DFT results

B20 RuGe | r2SCAN | calculated electronic band gap 0.18 eV [observed: band gap = 0.15 eV (B20 cubic, ceramic, electrical resistivity)]
CaMnBr₅Cl (P1, no. 1) | HSE06 | calculated electronic band gap 1.07 eV